DFT results

[PBEsol] TiMoN [Fdd2]: ρ = 7.400 g cm⁻³, mean NN distance = 2.037 angstrom
[PET-OMat-S (machine-learned potential)] Al7Te10 [R32], +1% biaxial strain in the (10-10) plane: volume = 34.7 Å3/atom
[PET-OMat-S (machine-learned potential)] tetragonal WO₃ [P4/nmm, no. 129]: volume = 14.3 Å3/atom [lab value: volume = 13.83 Å³/atom (diffraction)]
[PET-MAD-S 1.6 (machine-learned potential)] tetragonal NbW₂ [I4/mmm, no. 139], (001) biaxial strain, ε = -0.8% (remark: without LO-TO splitting): highest Γ-point phonon frequency = 230 cm^-1
[PBEsol] tetragonal CuMnSb [I-4m2, no. 119], +1% strain applied along the [001] axis: volume = 17.9 Å3/atom
[GLLB-SC] Y4MgZnTe8 [F-43m], at 0.5 GPa: calculated direct gap Eg,dir = 0.700 eV
[PBEsol] NbWS2Te2, sheet, -0.5% biaxial strain in its plane (remark: doubtful): vacuum work function = 4.85 eV
[PBEsol] Mg3SbBi [P3m1], +1.6% biaxial strain in the (0001) plane, other dimensions held: strain energy = 4.382 meV/atom, avg. in-plane stress (+ = tension) = 1.581 GPa
[MACE-MPA-0 (machine-learned potential)] hexagonal Ta₂MoN₃ [P-6, no. 174] (remark: without LO-TO splitting): highest Γ-point phonon frequency = 467 cm^-1
[PBEsol] NbS2, sheet: vacuum work function = 5.35 eV
[PBE] ZrSi3O8 [Fmm2], -2% uniaxial strain along [001]: longest center-to-vertex distance in the O coordination polyhedron = 1.635 angstrom, mean lateral strain ε_lat = 0.680 %
[PBEsol] orthorhombic Pb₂SbNbO₆ [Amm2, no. 38], (001) biaxial strain, ε = +2.4%: length of lattice vector a = 8.279 angstrom, b = 6.260 angstrom, c = 6.058 angstrom, ρ = 7.670 g cm⁻³, mean NN distance = 2.055 angstrom, minimum distance from Nb to its nearest neighbors = 1.848 angstrom
[PBEsol] rock salt YAs [Fm-3m, no. 225]: DOS near EF (about ±0.2 eV) = 0.117 states/eV per atom
[PBE] monoclinic Mn₂PBr [Cm, no. 8]: volume = 19.9 Å3/atom
[MACE-MPA-0 (machine-learned potential)] SrBa2F6 [P-3m1], +3.38% shear strain between [0001] and [11-20]: strain energy = 1.807 meV/atom, shear stress = 0.876 GPa
[PBE] tetragonal ordered AlSb₀.₂₅As₀.₅P₀.₂₅ [P-42m, no. 111]: B0 = 65 GPa
[PBE+D3(BJ)] Al2PCl2Br [P2/m], +1.5% shear strain between [001] and [010] (remark: doubtful: the cell may not be fully relaxed): shear stress = 0.132 GPa
[SevenNet-0 (machine-learned potential)] monoclinic ordered Ge₀.₂₅Si₀.₇₅O₂ [C2, no. 5]: volume = 15.4 Å3/atom
[PBE] rhombohedral Co₃Pd₂Ni₂ [R3m, no. 160]: volume = 12.4 Å3/atom
[PBE] Al2PAs [P3m1], -3% uniaxial strain along [0001], other dimensions held: strain energy = 9.949 meV/atom, longitudinal stress in uniaxial tension (+) or compression (−) = -4.839 GPa
[PBEsol] rock salt CrN (remark: not the ground state): volume = 8.3 Å3/atom [lab value: volume = 8.92 Å³/atom (diffraction)]
[revPBE] trigonal GaAl₂Sb₃ [P3m1, no. 156]: calculated bandgap energy = 0.60 eV
[LDA] monoclinic ordered Cd₀.₆₂₅Hg₀.₃₇₅Te [Pm, no. 6], (010) biaxial strain, ε = +1.5%: longest center-to-vertex distance in the Hg coordination polyhedron = 2.814 angstrom, out-of-plane strain normal to (010) = -1.532 %
[PBEsol] rhombohedral ordered FeGe₀.₂₅Si₀.₇₅ [R3, no. 146], (0001) biaxial strain, ε = -1%: volume = 11.0 Å3/atom
[PBE+U] tetragonal GdRu₄In₂Sn₄ [I-42m, no. 121]: volume = 21.8 Å3/atom
[PBEsol] tetragonal Bi₂O₂Se [I4/mmm, no. 139]: ρ = 9.656 g cm⁻³, mean NN distance = 2.502 angstrom, length of lattice vector a = 3.871 angstrom, c = 12.14 angstrom, mean Bi-site bond distance (CN = 4) = 2.313 angstrom [lab value: a = 3.88, c = 12.16 Å (tetragonal layered)]
[PBE] rhombohedral ordered Mg₀.₈Zn₀.₂O [R-3m, no. 166], (10-10) biaxial strain, ε = -1.5%: volume = 9.5 Å3/atom
[PBEsol] rhombohedral RuCoNi₂Si₈ [R3m, no. 160]: length of lattice vector a = 3.805 angstrom, c = 38.09 angstrom, ρ = 5.237 g cm⁻³, mean NN distance = 2.313 angstrom, minimum distance from Ni to its nearest neighbors = 2.309 angstrom, longest center-to-vertex distance in the Ni coordination polyhedron = 2.390 angstrom
[r2SCAN] monoclinic GaAlNP [Cm, no. 8], (001) biaxial strain, ε = -1.6%: volume = 14.8 Å3/atom
[LDA] tetragonal Li₂SrTa₂S₇ [I4/mmm, no. 139], at 8 gigapascals: calculated bandgap energy = 0.00 eV
[LDA] hexagonal SnSeTe [P6₃mc, no. 186]: DOS near EF (about ±0.2 eV) = 0.561 states/eV per atom
[r2SCAN] trigonal Ge₂SiC [P3m1, no. 156], at 1.5 gigapascals: DOS near EF (about ±0.2 eV) = 0.381 states/eV per atom, mean Fermi speed = 6.893 10⁵ m/s